Calculated properties

[r²SCAN] hexagonal ErSi2, under biaxial strain of -2% in the (0001) plane (remark: doubtful: the run may have ended in a false, metastable or unconverged electronic or spin state): net spin moment = 0.79 μ_B/atom
[GGA-PBEsol] Li4Ti2SiGeO10 in P-4m2: unit cell dimension a = 6.517 Å, c lattice constant = 4.409 Å, crystallographic density D_x = 3.406 g/cm³, mean nearest-neighbour distance = 1.776 Å, minimum first-shell distance around Li = 2.040 Å, largest Li–ligand distance in the first coordination shell = 2.044 Å
[HSE06@PBE] AgLiCl2 in R-3m, -0.5% uniaxial strain along [0001]: theoretical lowest direct bandgap = 4.588 eV
[GGA-PBE] HgZn3Se4 in P3m1: m_h* (harmonic average over directions) = 0.189 m_0
[GGA-PBEsol] ilmenite-type CoMnO3, under biaxial strain of -1.6% in the (0001) plane (remark: not the ground state): lattice strain Δd/d_0 of the (0001) planes = 1.528 %
[MACE-MPA-0 (machine-learned potential)] SnGe3Se3Te in P4/mmm: E_form = -0.19 eV per atom
[GGA-PBE] RuCo in Cmmm: near-Fermi-level density of states (DOS, window half-width ≈ 0.2 eV) = 1.587 states/eV per atom, avg. Fermi velocity v_F = 3.390 10⁵ m/s, spin polarisation of the electronic states near the Fermi level = -20.55 %, maximum local spin moment = 1.715 μB
[GGA-PBE] In2AlN3 in P63mc (remark: without LO-TO splitting): highest-frequency Γ mode without LO–TO splitting = 761 cm^-1
[GGA-PBE] YIn2GaO6 in R3: mean atomic volume = 12.7 Å^3/atom
[HSE06@PBE] NaCl-type MgTe: theoretical lowest direct bandgap = 3.109 eV; vs experimental value: MgTe (F-43m): band gap 3.5 eV (quoted in the Experimental column of Table 1)
[GFN1-xTB (tight binding)] Si2GeSn in P-4m2, under biaxial strain of +2.4% in the (001) plane, other dimensions fixed: strain energy = 13.62 meV/atom, mean in-plane stress σ_∥ (positive = tensile) = 3.409 GPa
[r²SCAN] HfTaN2 in P4/nmm: E_form = -1.43 eV per atom
[GGA-PBE] CsRbHfF6 in P3m1, +3% uniaxial deformation along [11-20]: unit cell dimension a = 6.384 Å, c lattice constant = 5.038 Å, crystallographic density D_x = 4.679 g/cm³, mean nearest-neighbour distance = 2.244 Å, minimum first-shell distance around F = 2.015 Å, largest F–ligand distance in the first coordination shell = 2.024 Å
[GGA-PBE] PbSrHf2O6 in P4mm: wavenumber of the lowest-lying optical phonon at the Brillouin zone centre (negative if imaginary) = -66.08 cm^-1, mean high-frequency relative permittivity = 5.182, directionally averaged long-wavelength refractive index = 2.276, optical anisotropy Δn (n_e − n_o) = -0.066
[GGA-PBE] MgCdZn2O4 in C2, C2 ordered phase (remark: doubtful: it relaxed to a cell whose proportions differ from the given one's by over 8%): electron effective mass = 0.20 m_0
[optB86b-vdW] C54-TiSi2, under biaxial strain of -1.5% in the (010) plane: near-Fermi-level density of states (DOS, window half-width ≈ 0.2 eV) = 0.363 states/eV per atom